First-principles data

Within PBE, WTiO4 (space group Cmmm) (-0.75% biaxial strain in the (001) plane) is found to have a density of states within about 0.2 eV of the Fermi energy of 0.634 states/eV per atom, a strain energy E$_s$ of 1.648 meV/atom and an average in-plane normal stress (+ tensile, − compressive) of -3.027 GPa.
Within PBEsol+D3(BJ), β-InSe (space group P6$_3$/mmc) is found to have an average volume per atom of 28 A^3/atom.
Within PBEsol, Ba$_2$GaTaO$_6$ (space group Fm$\bar{3}$m) (remark: doubtful) is found to have a m$_h$* (harmonic average over directions) of 1.258 m0.
Within PBE, zinc-blende ZnS (space group F-43m) is found to have a ν$_{VRH}$ of 0.293, a v$_L$ (polycrystal) of 5.295 km s⁻¹, an isotropic aggregate V$_S$ of 2.867 km s⁻¹ and a Debye temperature from elastic wave velocities of 349.7 K. Measurements on ZnS (F-43m) find a Poisson's ratio of 0.29 (sphalerite, CVD material), a longitudinal speed of sound of 5.51 km/s (β), a transverse speed of sound of 2.78 km/s (from the shear modulus and density) and a Debye temperature of 315 K (zincblende).
Within rigid-ion Morse (force field), geikielite (MgTiO$_3$) (space group R$\bar{3}$) ((0001)-plane biaxial strain: +2%, cell clamped out of plane) is found to have a strain energy E$_s$ of 11.39 meV/atom and an average in-plane normal stress (+ tensile, − compressive) of 8.253 GPa.
Within LDA, NbN (space group Fm-3m) is found to have an average v$_F$ of 9.019 10⁵ m/s.
LiBGeO4 (space group I-4) (-2.4% biaxial strain in the (001) plane) was studied in PBEsol, where its strain energy E$_s$ equals 4.722 meV/atom and its average in-plane normal stress (+ tensile, − compressive) equals -3.153 GPa.
Zr$_2$Ag (space group I4/mmm) (at a pressure of 6 GPa) was studied in PBE, where its density of states within about 0.2 eV of the Fermi energy equals 0.703 states/eV per atom and its average v$_F$ equals 4.059 10⁵ m/s.
KNaVF$_6$ (space group F$\bar{4}$3m) (+2% isotropic strain within the (001) plane) was studied in PBEsol, where its theoretical band gap E$_g$ equals 0.0 eV.
Within PBE+D3(BJ), In$_2$SeS (space group R3m) (remark: doubtful) is found to have a c of 24.43 angstrom.
Mn$_6$Ga$_2$CN (space group P4/mmm) was studied in PET-OMat-S (machine-learned potential) (remark: without LO-TO splitting), where its ω$_{max}$(Γ) equals 711 cm-1.
NaMgF3 (space group Cmcm) (started as Cmc21) was studied in r²SCAN, where its bulk modulus B$_0$ equals 72 GPa. In the lab, NaMgF3 (Cmcm) shows a bulk modulus of 54 GPa (powder, high-pressure XRD equation of state extrapolated to zero pressure).
Fe2PtNi2 (space group I4mm) was studied in PET-OMat-S (machine-learned potential), where its bulk modulus B$_0$ equals 190 GPa.
Within rSCAN, In$_3$GaO$_6$ (space group R32) (+2.25% isotropic strain within the (10$\bar{1}$0) plane) is found to have an electron effective mass of 0.19 m0.
ZrNiSi2 (space group Pmn21) was studied in AM05, where its formation energy per atom equals -0.8 eV atom⁻¹.
Within PBE, Sn$_2$Si$_3$Ge$_5$ (space group Imm2) ((001)-plane biaxial strain: +2%, cell clamped out of plane) is found to have an average distance from each atom to its closest neighbor of 2.496 angstrom, a min. Ge–1NN distance of 2.446 angstrom and a longest Ge–neighbour distance in the first coordination sphere of 2.713 angstrom.
Within PBEsol, WFe (space group Cmmm) (uniaxially strained by +2% along [001], zero transverse strain) is found to have a density of states within about 0.4 eV of the Fermi energy of 0.806 states/eV per atom, a largest on-site spin moment of 1.988 μ_B, a strain energy E$_s$ of 5.743 meV/atom and a uniaxial tensile stress (negative in compression) of 6.977 GPa.
Ta$_2$VN$_3$ (space group P$\bar{6}$) was studied in PBEsol, where its average volume per atom equals 10 A^3/atom.
Within PBE, HgGa$_2$S$_4$ (space group P$\bar{4}$2m) is found to have a frequency of the lowest Γ-point optical mode (negative values denote imaginary frequencies) of 46.62 cm-1.
BaSrZr2O6 (space group Pmm2) (-1% uniaxial strain along [010]) was studied in MACE-MPA-0 (machine-learned potential), where its average volume per atom equals 15 A^3/atom.
Within mBJ, Sc$_2$O$_3$ (space group R$\bar{3}$c) (at a pressure of 10 GPa) is found to have a theoretical band gap E$_g$ of 5.5 eV. Experimentally, Sc2O3 (Ia-3) at ambient pressure has a band gap of 5.9 eV (single crystal).
Within rev-vdW-DF2, SnGeO$_2$ (space group I4mm) is found to have an average volume per atom of 16 A^3/atom.
Within PBEsol, NaAuCl2 (space group Amm2) is found to have an average volume per atom of 21 A^3/atom.
Within LDA, GaAl$_3$AsSb$_3$ (space group Cm) (-2% isotropic strain within the (100) plane) is found to have a theoretical band gap E$_g$ of 0.6 eV.